First-principles data

At the DFT-LDA level, Ta3VC4 (Cmmm, #65) shows a DOS near E_F (about ±0.4 eV) of 0.381 states/eV per atom.
At the GGA-PBE level, Pb2TiZrO6 (P4/mmm) shows an atomic volume of 14 Å^3/atom.
In experiments on unstrained HgS (cubic, F-43m), the C11 is 81.3 GPa and the C44 is 26.4 GPa. In experiments on unstrained HgS (β, F-43m), the C12 is 62.2 GPa (300 K). At the PET-OMat-S (machine-learned potential) level, β-HgS (F-43m, #216) (fixed CdS cell) shows a modulus of rigidity (Hill average) of 17.59 GPa, a Young's modulus (Voigt–Reuss–Hill average) of 47.93 GPa, an elastic constant C11 of 70.66 GPa, an elastic constant C12 of 51.84 GPa, an elastic constant C44 of 26.70 GPa and a ν_VRH of 0.363.
At the GGA-PBEsol level, CdTiO2Se (P4/mmm, #123) shows a density of 5.824 g/cm^3, an avg. NN distance r_NN of 2.214 Å, a cell parameter a of 3.804 Å, a c of 5.345 Å and a ⟨d_NN⟩ (Se site, 6-fold coordination) of 2.684 Å.
According to r²SCAN, CsSnIBr2 (P4/mmm) (+2% uniaxial strain along [110]) has an average strain perpendicular to the loading direction of -0.609 %.
At the HSE level, SnSi7 (Cm) (remark: doubtful: the step to a band edge, which was taken from another method's bands, may not hold here) shows a calculated lowest direct band-gap energy E_dir of 1.070 eV.
At the r²SCAN level, Ca2BiNbO6 (Amm2, #38) shows a density of 3.778 g/cm^3, an avg. NN distance r_NN of 2.001 Å, a cell parameter a of 7.421 Å, a unit-cell parameter b of 5.958 Å, a c of 9.504 Å and a ⟨d_NN⟩ (Ca site, 5-fold coordination) of 2.354 Å.
In the lab, Pd (Fm-3m) shows a volume of 14.75 Å³/atom (diffraction). At the r²SCAN+rVV10 level, hcp Pd shows an atomic volume of 15 Å^3/atom.